First-principles data

crystal & symmetry & system & theory & remark & result & measured \\
\hline
SnP & P-3m1, trigonal & (11-20) slab, 4.2 Å slab & DFT (LDA) & - & work function 4.67 eV & - \\
In$_2$PAs & P3m1, trigonal & (11-20) slab, 8.4 Å slab & HSE06@PBE & - & calculated band gap 1.89 eV & - \\
HfZr$_3$Se$_2$S$_6$ & C2, monoclinic & - & GFN1-xTB (tight binding) & doubtful: the cell and its end members may not have kept one structure & energy of mixing from HfZr3S8 and HfZr3Se8 in the C222 structure -13.46 meV/atom & - \\
FeCl2 & R-3m & sheet, 2 layers & DFT-PBE & - & density of states within about 0.2 eV of the Fermi level 0.847 states/eV per atom; spin polarisation near the Fermi level -100 %; largest spin moment on one atom 3.409 μB & - \\
Mg$_2$ZnO$_3$ & Immm, orthorhombic & - & PBE+D3(BJ) & doubtful: it includes the strain energy of another functional's geometry & formation energy -2.33 eV per atom & - \\
HfTiO4 & P21 & (001) surface, 10.2 Å film & DFT-PBEsol & - & ionization potential 4.18 eV & - \\
alpha-BeCl2 & Ibam & - & HSE06@PBE & - & calculated band gap 7.93 eV & - \\
rock-salt YP & Fm-3m & - & DFT (r2SCAN) & - & volume 22.9 Å³ per atom & volume = 22.69 Å³/atom (diffraction) \\
Si2N2O & Cmc21 & - & HSE06@PBE & - & calculated widest gap near the Fermi level 6.605 eV; calculated gap between filled and empty levels 6.605 eV & - \\
PbGeSi$_6$C$_6$Sn$_2$ & Pm, monoclinic & 2D form, 2-layer & r2SCAN+SOC & - & density of states within about 0.2 eV of the Fermi level 0.155 states/eV per atom & - \\
MnNiO$_2$ & P4/mmm, tetragonal & (110) slab, 6.5 Å slab & DFT-PBE & not the ground state & largest spin moment on one atom 4.256 μB & - \\
NaCl-type BaTe & - & (110) slab, 9.8 Å slab & DFT-PBEsol & - & calculated band gap 1.47 eV & - \\